Computed values

Compound, Symmetry, Case, Method, Remark, Mean atomic volume [A^3/atom], experiment
B₇N₅P₂, R3m, -, GGA-PBEsol, -, 7, -
PdFeF₆, R3̄, -, SevenNet-l3i5 (machine-learned potential), -, 14, -
ZnO, P3m1, -, GGA-PBEsol, -, 12, "ZnO (P63mc): volume 11.90 Å³/atom (293 K, diffraction)"
Ti, P6/mmm, +1% uniaxial strain along [0001], rMS-RPBEl, -, 17, unstrained Ti (P63/mmc): volume 17.66 Å³/atom (diffraction)
In5Ga3P4As4, Cm, +1.5% biaxial strain in the (010) plane, r²SCAN, -, 25, -
Bi3SbS2Te4, R3m, -3.6% biaxial strain in the (0001) plane, MACE-MPA-0+D3(BJ) (machine-learned potential), -, 30, -
CS₂, Pbcn, -, rVV10, -, 25, -
EuRhGe3, I4mm, -, PET-OMat-S (machine-learned potential), -, 20, -
V₇Ta, I4/mmm, -, HSE, -, 14, -
Zn₃SiGe₂C₃S₃, P31m, P31m order with 67% unlike pairs, PET-OMat-S (machine-learned potential), -, 15, -
Cr2FeGa, F-43m, -, GGA-PBEsol, doubtful, 12, -
AgPdLa₂O₆, R3̄, -, r²SCAN, -, 13, -